First-principles data

formula & space group & case & method & remark & top optical phonon [cm-1] & expt. \\
\hline
Au9Li2Cu & Cmmm & - & SevenNet-l3i5 (machine-learned potential) & without LO-TO splitting & 419 & - \\
TiNi4Sn3 & I4/mmm & - & MACE-MPA-0 (machine-learned potential) & without LO-TO splitting & 210 & - \\
BaPb4Se5 & Immm & - & PET-MAD-S 1.6 (machine-learned potential) & without LO-TO splitting & 168 & - \\
Ag2AuAl & P4/mmm & - & PET-OMAD-S (machine-learned potential) & without LO-TO splitting & 249 & - \\
Ga$_5$IrU & P4/mmm & +1.5% uniaxial strain along [100], other dimensions held & SevenNet-0 (machine-learned potential) & without LO-TO splitting & 216 & - \\
B$_4$P$_3$Bi & I$\bar{4}$2m & - & SOGGA11 & without LO-TO splitting & 775 & - \\
Pb3Sn2S3Te2 & R3m & - & PET-OMAD-S (machine-learned potential) & without LO-TO splitting & 216 & - \\
CoPt4Ni3 & I4/mmm & - & GGA-PBEsol & without LO-TO splitting & 247 & - \\
Al$_4$Co$_2$TaTi & Pmm2 & - & PET-OMat-S (machine-learned potential) & without LO-TO splitting & 364 & - \\
LuScO3 & R3m & - & SevenNet-l3i5+D3(BJ) (machine-learned potential) & without LO-TO splitting & 602 & - \\
Ru$_2$LuBP & Cmcm & - & GGA-PBEsol & without LO-TO splitting & 889 & - \\
IrFe$_3$ & P4/mmm & - & PET-OMat-S (machine-learned potential) & without LO-TO splitting & 276 & - \\
wurtzite CdS & P63mc & - & GGA-PBEsol & without LO-TO splitting & 296 & CdS (F-43m): highest zone-centre phonon 246 cm⁻¹ (film, 4.1 nm, 100 K, in situ resonant Raman) \\
Hg$_7$O$_3$Cl$_2$ & Pbcm & -1% biaxial strain in the (001) plane & HSE & without LO-TO splitting & 581 & - \\
TaNbInC & P-3m1 & - & MACE-MPA-0 (machine-learned potential) & without LO-TO splitting & 550 & - \\
Hg$_3$MgSTe$_3$ & R3m & - & GGA-PBEsol & without LO-TO splitting & 264 & - \\